DFT results

crystal  symmetry  functional  result  expt.
orthorhombic strontium pyroborate (Sr₂B₂O₅)  Immm  r2SCAN meta-GGA  atomic volume 15.7 Å^3/atom  Sr2B2O5 (P21/c): volume = 13.66 Å³/atom (295 K, diffraction)
Pt2Cm2O7  Fd-3m  r2SCAN meta-GGA  average electron effective mass 1.20 m₀  -
monoclinic potassium thiotellurite (K₂TeS₃)  P2₁/c  HSE06 hybrid DFT  computed minimum vertical gap between the valence and conduction bands 3.27 eV; computed fundamental gap including spin–orbit effects 3.20 eV; computed SOC-corrected minimum direct gap 3.21 eV  -
orthorhombic TaAmO₂N  Ama2  r2SCAN meta-GGA  Ta–N nearest-neighbor distance 1.97 angstrom; Ta–O nearest-neighbor distance 2.01 angstrom; Am–O nearest-neighbor distance 2.51 angstrom  -
orthorhombic IrTaB  Pmma  r2SCAN meta-GGA  Ta 5d PDOS per atom integrated over occupied states 3.9; centroid of the occupied Ta 5d PDOS (EF = 0) -3.92 eV; Ir 5d PDOS per atom integrated over occupied states 7.8; centroid of the occupied Ir 5d PDOS (EF = 0) -4.34 eV; B 2p PDOS per atom integrated over occupied states 2.7; centroid of the occupied B 2p PDOS (EF = 0) -5.13 eV  -
tetragonal Ni₉V₂Ti  P4/mmm  r2SCAN meta-GGA  first-neighbor distance r(Ni–Ni) 2.49 angstrom; V–Ni nearest-neighbor distance 2.49 angstrom; Ti–Ni nearest-neighbor distance 2.51 angstrom  -
C4H8I2N4Zn  P21/c  r2SCAN+rVV10  atomic volume 14.0 Å^3/atom  -
tetragonal ZnIr₄La₂Si₃  P4̄m2  r2SCAN meta-GGA  average interband ε₂ between 800 and 2500 nm 27  -
monoclinic CdSbSe₂Cl  C2/m  r2SCAN+rVV10  energy separation between the two highest valence bands 0.21 eV  -
monoclinic Y₆GeC₂Se₃  C2/m  r2SCAN meta-GGA  lightness (L*) 64; a* (CIELAB colour) 0.00; CIELAB b* (+ yellow, − blue) 7; chroma (C*ab) 7  -
orthorhombic Rh₃Mn₅  Cmmm  r2SCAN meta-GGA  R(450 nm) 59 %; R(550 nm) 59 %; R(633 nm) 60 %; R(650 nm) 60 %  -
Ti3PdN  Cmcm  r2SCAN meta-GGA  mean Ti Bader volume 10.8 Å³; mean Pd Bader volume 24.3 Å³; mean N Bader volume 11.6 Å³  -